First-principles data

CdCl2-type cobalt dichloride (R-3m, no. 166) by HSE06 hybrid DFT → calculated electronic band gap 3.6 eV; vs measured: optical gap = 3.35 eV (single crystal, charge-transfer absorption edge)
boron arsenide (P3m1, no. 156), atomically thin sheet, 4-layer by HSE06@PBE → calculated electronic band gap 1.0 eV; vs measured: bulk BAs (zincblende, F-43m): band gap = 1.83 eV (single crystal, UV-Vis transmission)
InAlN2 (R-3m), (11-20) surface, 7.7 Å film by GGA-PBEsol → calculated electronic band gap 0.0 eV; vs measured: Al0.5In0.5N (alloy, wurtzite, P63mc): optical gap = 2.56 eV (film, sputtered on sapphire, degenerate n-type 10^20-10^21 cm-3, Burstein-Moss shifted)
CaMg2Bi2(0001) surface (P-3m1, no. 164), 22.8 Å thick layer by PBE0@PBE → calculated electronic band gap 1.8 eV